First-principles data

Calculations on BaO6SnSrZr (space group No. 216) with DFT (PBE) yield an average volume per atom of 14.7 Å3/atom.

Calculations on In4As2NSb (space group Pm) with DFT (PBE) yield an average volume per atom of 26.9 Å3/atom.

Calculations on SiMoN2H4 (space group Amm2) with DFT-LDA yield an average volume per atom of 9.9 Å3/atom.

Calculations on C2GeSi4Sn (space group No. 82) with MACE-MPA-0 (machine-learned potential) yield an average volume per atom of 16.1 Å3/atom.

With SevenNet-0 (machine-learned potential), we obtain for Y2ScInN4 (space group Pmmm) an average volume per atom of 13.7 Å3/atom.

Calculations on tetragonal BaTiO3 (space group P4mm) with DFT (PBEsol) yield an average volume per atom of 12.8 Å3/atom. In experiments on it, the volume is 12.85 Å³/atom (diffraction).

With PET-OMat-S (machine-learned potential), we obtain for Fe2Mn (space group No. 164) an average volume per atom of 11.2 Å3/atom.

Calculations on GeSi2Sn (space group No. 25) with PET-OMat-S (machine-learned potential) yield an average volume per atom of 24.7 Å3/atom.

Calculations on NbTi5 (space group No. 8) with MACE-MPA-0 (machine-learned potential) yield an average volume per atom of 17.4 Å3/atom.

With MACE-MPA-0 (machine-learned potential), we obtain for CuF4Na2 (space group No. 14) an average volume per atom of 13.1 Å3/atom. In the lab, it shows a volume of 12.26 Å³/atom (diffraction).

With WC, we obtain for NaCl-type BaO an average volume per atom of 20.9 Å3/atom.

With MACE-MPA-0 (machine-learned potential), we obtain for CGe3PbSi2Sn (space group No. 6) an average volume per atom of 22.6 Å3/atom.

Calculations on Sn2GeSi3N8 (space group Pm) with PET-OMAD-S (machine-learned potential) yield an average volume per atom of 12.6 Å3/atom.

Calculations on Si-I with r2SCAN meta-GGA yield an average volume per atom of 20.2 Å3/atom. In experiments on Si (Fd-3m), the volume is 20.02 Å³/atom (298 K, diffraction).

Calculations on CoCuSb2Ti2 (space group No. 160) with MACE-MPA-0 (machine-learned potential) yield an average volume per atom of 17.5 Å3/atom.

Calculations on AgCuHf4 (space group No. 12) with PET-MAD-S 1.6 (machine-learned potential) yield an average volume per atom of 19.5 Å3/atom.